DFT results

| Formula | Space group | System | Method | Remark | Result | experimental value |
|---|---|---|---|---|---|---|
| Re3S4Se2 | - | 2D sheet | SevenNet-0 (machine-learned potential) | - | enthalpy of formation -0.4 eV atom⁻¹ | - |
| SrCeAlO4 | I4mm, #107 | - | PBE | - | maximum site-projected spin moment 0.905 μB | - |
| cubic ZnS | - | (111) plane strained biaxially by -1% | WC | - | volume 19 A^3/atom | unstrained ZnS (F-43m): volume = 20.51 Å³/atom (diffraction) |
| hexagonal Na3Bi | P63/mmc, #194 | - | LDA | - | lowest optical phonon frequency at Γ (imaginary shown as negative) 35.13 cm-1 | - |
| CrOsHgZn | P4mm, #99 | at p = 8 GPa | r2SCAN | - | density of states within about 0.2 eV of the Fermi energy 0.711 states/eV per atom; Fermi-surface average of vF 3.090 10⁵ m/s; degree of spin polarisation around EF 65.86 %; maximum site-projected spin moment 3.476 μB | - |
| alpha-Ga2O3 | R-3c, #167 | - | PBE | - | calculated energy gap 2.8 eV | band gap = 5.1 eV (α, corundum) |
| GeCSi6 | Cm, #8 | (100) plane strained biaxially by -3.6% | PBEsol | - | density of states within about 0.2 eV of the Fermi energy 0.169 states/eV per atom; elastic strain energy 31.42 meV/atom; mean biaxial stress (tension positive) -7.681 GPa | - |
| LaNiIn2 | Cmmm, #65 | under +1.5% shear between [001] and [100] | LDA | - | density of states within about 0.2 eV of the Fermi energy 0.706 states/eV per atom | - |
| HfTi2MoSi8 | Pm, #6 | - | WC | - | density of states within about 0.4 eV of the Fermi energy 0.436 states/eV per atom | - |
| CaMgF2I2 | R-3m, #166 | in the CaCdF2I2 lattice | PBE | - | nearest-neighbor distance averaged over all atoms 2.362 Å; avg. NN distance at the Mg site (2 neighbors) 2.603 Å | - |
| Sr2TiRuO6 | P4/mmm, #123 | +1.5% biaxial strain in (001), no Poisson relaxation | PBE | - | nearest-neighbor distance averaged over all atoms 2.135 Å; shortest bond length from O to its first coordination sphere 1.944 Å; longest O–neighbour distance in the first coordination sphere 2.032 Å | - |
| Ag2PdPbO4 | I-4m2, #119 | at p = 4.5 GPa | PBEsol | - | lattice parameter a 4.543 Å; cell length c 9.948 Å; ρ 9.597 g/cm³; nearest-neighbor distance averaged over all atoms 2.184 Å; shortest bond length from Pd to its first coordination sphere 2.003 Å; longest Pd–neighbour distance in the first coordination sphere 2.003 Å | - |
| Sc2AlBiO6 | R3 | R3 order with 88% unlike pairs | MACE-MPA-0+D3(BJ) (machine-learned potential) | - | volume 12 A^3/atom | - |
| Zr2Ta5C7 | C2/m, #12 | - | PBEsol | - | shortest bond length from Zr to its first coordination sphere 2.265 Å; longest Zr–neighbour distance in the first coordination sphere 2.293 Å | - |
| Ga2GeSiO7 | Cm, #8 | - | PBE0@PBE | - | calculated direct gap Eg,dir 5.697 eV | - |
| Ga2AlAs3 | Imm2 | +1.5% biaxial strain in the (001) plane | PBEsol | without LO-TO splitting | highest-frequency Γ mode without LO–TO splitting 346 cm-1 | - |